## LaSi2TaO8 (space group I-4m2), (100) surface plane, 3.4 Å slab
PBE results
EA: 4.9 eV

## LaCsNF (space group R3m), (11-20) surface plane, 5.8 Å slab
PBE results
EA: 1.3 eV

## B3 titanium monocarbide, (110) surface plane, 8.3 Å slab
r²SCAN results
EA: 3.3 eV

## GaCuBr4 (space group P2/m), nanosheet, 1-layer-thick film
PBE+D3(BJ) results
EA: 4.7 eV

## Hf4S3Se5 (space group Cm), nanosheet, 2L
HSE06@PBE results
EA: 4.7 eV

## Al2GaInP4 (space group Cm), (010) surface plane, 5.9 Å slab
r²SCAN results
EA: 5.0 eV

## Ga2TeSe (space group P-3m1), sheet, 2 layers
LDA results
remark: doubtful
EA: 4.8 eV

## rock-salt RbCl (space group Fm-3m), (001) surface, 13.1 Å film
r²SCAN+D3(BJ) results
EA: 0.8 eV
measured: RbCl (Fm-3m): electron affinity = 0.5 eV (film, photoelectric yield with synchrotron radiation)

## HgZnSeTe (space group R3m), (11-20) surface plane, 4.3 Å slab
PBEsol+D3 results
EA: 3.5 eV

## GaAl4P5 (space group Imm2), (100) surface, 7.7 Å film
PBEsol results
EA: 4.4 eV

## Al3NPAs (space group P3m1), (11-20) surface plane, 7.3 Å slab
WC results
EA: 4.0 eV

## InGaPAs, (11-20) film, about 8 Å thick (on the ordered crystal's own axes)
HSE06@PBE results
EA: 3.5 eV

## BaNCSCl (space group P2_1/m), (010) surface plane, 9.3 Å slab
r²SCAN results
EA: 1.4 eV

## Al2PAs (space group R3m), (11-20) surface plane, 6.0 Å slab
LDA results
EA: 5.2 eV

## YCaAsS (space group P4/mmm), (110) surface plane, 8.5 Å slab
PBEsol results
EA: 3.6 eV

## ZnMgO2 (space group P3m1), (11-20) surface plane, 9.8 Å slab
rSCAN results
EA: 3.5 eV

## InAs, (110) film, about 11 Å thick
PBE results
EA: 4.3 eV

## silver chromium disulfide (space group R3m), (11-20) surface plane, 6.9 Å slab
PBEsol results
EA: 4.7 eV

## HfSnO4 (space group I4_1md), (110) surface plane, 7.3 Å slab
PBE results
EA: 5.5 eV

## PtZrS2Se2 (space group Pm), nanosheet, 2L
rev-vdW-DF2 results
remark: doubtful
EA: 5.0 eV

## Bi3SbTe6 (space group Pm), nanosheet, 1-layer-thick film
PBE+D3 results
remark: doubtful
EA: 4.3 eV

## LiNO2 (space group Imm2), (110) surface plane, 13.9 Å slab
HSE06@PBE results
EA: 3.5 eV

## tetragonal bismuth oxide iodide (space group P4/nmm), nanosheet, 2L
PBE+D3(BJ) results
EA: 4.7 eV

## SiCO4 (space group Cc), (010) surface plane, 7.8 Å slab
PBE0@PBE results
EA: 1.8 eV

## MgO (space group Fm-3m), (001) surface, 12.6 Å film
PBE+D3(BJ) results
EA: 1.5 eV
measured: MgO (Fm-3m): electron affinity = 1 eV

## 2H-WSSe, nanosheet, 1-layer-thick film
HSE06 results
remark: doubtful
EA: 3.1 eV

## LaSi2NbO8 (space group I-4m2), (100) surface plane, 10.4 Å slab
PBE0@PBE results
EA: 3.5 eV

## zirconium titanate (space group I-4m2), (100) surface plane, 5.9 Å slab
HSE06 results
EA: 3.5 eV

## magnesium telluride, (10-10)-cut slab, ~7 Å thick
PBE results
EA: 4.1 eV

## GaInP2 (space group P3m1), (11-20) surface plane, 4.0 Å slab
PBEsol+D3(BJ) results
EA: 3.7 eV

## 4H-gallium(II) selenide, nanosheet, 2L
PBE+D3(BJ) results
EA: 4.0 eV
measured: GaSe (phase not stated): electron affinity = 3.35 eV

## TiSiC2 (space group P63mc), (11-20) surface, 4.8 Å film
PBE results
EA: 3.9 eV